Computed values

According to BLYP, berthierite (FeS4Sb2) [Pnma, orthorhombic] (remark: it relaxed far from the starting structure) has a V/N of 39.6 A^3/atom. When it is measured, the volume is 21.65 Å³/atom (diffraction).

At the MACE-MPA-0 (a learned potential that was trained on PBE), at its own relaxed structure and not DFT's level, FeGa3 [P42/mnm] shows a V/N of 15.8 A^3/atom. As measured, it has a volume of 16.07 Å³/atom (diffraction).

According to BLYP, EuGa2Se4 [Fddd, orthorhombic] has a V/N of 29.2 A^3/atom. Measurements on it find a volume of 26.18 Å³/atom (diffraction).

At the revPBE+D3 level, cotunnite-type Br2Pb [Pnma, orthorhombic] shows a V/N of 30.2 A^3/atom. Experimentally, it has a volume of 30.32 Å³/atom (diffraction).

According to HSE06 hybrid DFT, α-Sn [Fd-3m] has a V/N of 35.3 A^3/atom. In experiments on Sn (Fd-3m), the volume is 34.19 Å³/atom (diffraction).

At the vdW-DF2 level, alpha-SiZr [Pnma, orthorhombic] shows a V/N of 18.7 A^3/atom. In the lab, it shows a volume of 17.41 Å³/atom (diffraction).

According to r2SCANh, NbSbO4 [Pna21] has a V/N of 13.5 A^3/atom. Measurements on it find a volume of 13.47 Å³/atom (diffraction).

At the r2SCAN+D3 level, Mo4O15Y2 [P21/c, monoclinic] (remark: D3 may have made this false) shows a V/N of 15.6 A^3/atom. Experimentally, it has a volume of 15.79 Å³/atom (293 K, diffraction).

According to r2SCAN meta-GGA, altaite (PbTe) has a V/N of 34.9 A^3/atom. In the lab, it shows a volume of 33.73 Å³/atom (diffraction).

At the r2SCAN+rVV10 level, TiNiSb [F-43m] shows a V/N of 17.1 A^3/atom. Experimentally, it has a volume of 16.92 Å³/atom (diffraction).

According to revTPSS, AlC3Nb4 [P63/mmc, hexagonal] has a V/N of 12.9 A^3/atom.

According to DFT-LDA, rutile GeO2 [P42/mnm] has a V/N of 9.2 A^3/atom. In the lab, it shows a volume of 9.22 Å³/atom (diffraction).

According to r2SCAN meta-GGA, H-phase CSTi2 has a V/N of 12.5 A^3/atom. In the lab, it shows a volume of 12.49 Å³/atom (diffraction).

At the r2SCAN meta-GGA level, CSnTi2 MAX phase [P63/mmc, hexagonal] shows a V/N of 14.9 A^3/atom.

According to PBE0, CeRu2Si2 [I4/mmm] has a V/N of 17.3 A^3/atom. In experiments on it, the volume is 17.15 Å³/atom (diffraction).

According to RPBE, monoclinic O2W has a V/N of 11.5 A^3/atom. Experimentally, it has a volume of 11.09 Å³/atom (diffraction).

At the HSE06+D3 level, PrPt [Pnma, orthorhombic] shows a V/N of 23.3 A^3/atom.

According to vdW-DF3-opt2, shandite-type Co3S2Sn2 has a V/N of 15.4 A^3/atom. Experimentally, it has a volume of 15.54 Å³/atom (diffraction).

At the r2SCANh level, Ga2Ru [Fddd, orthorhombic] shows a V/N of 13.9 A^3/atom.

At the revPBE+D3 level, β-F2Pb shows a V/N of 18.0 A^3/atom. In the lab, it shows a volume of 17.38 Å³/atom (diffraction).

According to BLYP, α-Si2U has a V/N of 19.3 A^3/atom. In experiments on Si2U (I41/amd), the volume is 18.14 Å³/atom (diffraction).

According to r2SCAN meta-GGA, Cu3SbSe4 [I-42m, tetragonal] has a V/N of 22.6 A^3/atom. In experiments on it, the volume is 22.59 Å³/atom (diffraction).

At the r2SCAN+rVV10 level, C15 Fe2Gd [Fd-3m, cubic] shows a V/N of 16.5 A^3/atom.

According to HSE06+D3, C15 Ir2La has a V/N of 18.0 A^3/atom. In experiments on it, the volume is 18.92 Å³/atom (diffraction).

According to DFT (PBEsol), Cs3Nb2AsSe11 [Cc] has a V/N of 30.8 A^3/atom. In experiments on it, the volume is 31.08 Å³/atom (diffraction).

At the MS2 level, CsCl-type AgMg shows a V/N of 17.8 A^3/atom. In experiments on it, the volume is 16.85 Å³/atom (diffraction).

According to BEEF-vdW, chalcopyrite AgAlSe2 has a V/N of 25.9 A^3/atom. Measurements on it find a volume of 23.83 Å³/atom (diffraction).

According to HSE06 hybrid DFT, Ba [Im-3m] has a V/N of 67.0 A^3/atom. In the lab, it shows a volume of 62.50 Å³/atom (5 K, diffraction).

According to BLYP, hexagonal InSc3 has a V/N of 23.9 A^3/atom. In experiments on InSc3 (P63/mmc), the volume is 23.13 Å³/atom (diffraction).

At the r2SCANh level, 2MC-IO7Sb5 shows a V/N of 20.0 A^3/atom. When it is measured, the volume is 19.20 Å³/atom (diffraction).

At the BLYP level, Cs2CO3 [P21/c] shows a V/N of 24.1 A^3/atom. Experiment gives it a volume of 21.21 Å³/atom (diffraction).

At the DFT (PBE) level, alpha-O2Sb shows a V/N of 13.7 A^3/atom. In experiments on O2Sb (Pna21), the volume is 12.83 Å³/atom (diffraction).